Task: estimate the DFT (PBEsol) result for cubic Laves phase ZrFe₂.
Answer: volume 13.9 Å³ per atom
In experiments on it, the volume is 14.83 Å³/atom (diffraction).

Q: What does PBE+D3(BJ)+SOC give for cubic Li₅BiO in F-43m (under 2 GPa pressure)?
A: The volume is 15.5 Å³ per atom.

Q: What does DFT (PBEsol) give for trigonal K₂PtC₂ in P-3m1 (biaxial ε_∥ = +2%, (0001) plane) (remark: doubtful: the differences between the cells may be largely numerical noise or rounding)?
A: The mean electron effective mass is 0.23 electron masses.

Task: estimate the DFT (PBEsol) result for In2Ga3Sb5 in R3m (on the lattice of In2Al3Sb5).
Answer: mean distance to the nearest neighbour 2.691 Å and mean distance from the Ga site to its 4 nearest neighbours 2.693 Å

Q: What does rev-vdW-DF2 give for tetragonal BaSrTi₂O₆ (BST50) in P4/mmm (under 3 GPa pressure)?
A: The mean electron effective mass is 0.56 electron masses.

Q: What does B3LYP give for hieratite (potassium silicofluoride)?
A: The computed smallest direct gap is 9.575 eV.
Experimentally, it has an optical gap of 9.6 eV (powder, 7.3 K, exciton peak in synchrotron VUV luminescence excitation spectrum).

Q: What does DFT (PBEsol) give for rhombohedral Cs₂TiCl₃Br₃ in R3m (under 3 GPa pressure)?
A: The volume is 27.0 Å³ per atom.

Q: What does DFT (PBE) give for a nanosheet of GeBi₂Se₂Te₂ (remark: doubtful)?
A: The ionization potential is 5.18 eV.

Task: estimate the HSE06@PBE result for a nanosheet of PbCl₂ (lead dichloride) (cell parameters taken from PbBr₂).
Answer: computed smallest direct gap 4.728 eV

Q: What does DFT (PBEsol) give for monoclinic KCuH₂O₂ in C2 (under 2.5 GPa pressure)?
A: The volume is 12.1 Å³ per atom.

Q: What does DFT (PBEsol) give for orthorhombic NbTi₂O₆ in C222?
A: The net magnetic moment is 0.09 μB per atom.

Task: estimate the DFT (PBE) result for orthorhombic barium iodide.
Answer: volume 44.0 Å³ per atom
Experiment gives BaI2 (Pnma) a volume of 42.18 Å³/atom (diffraction).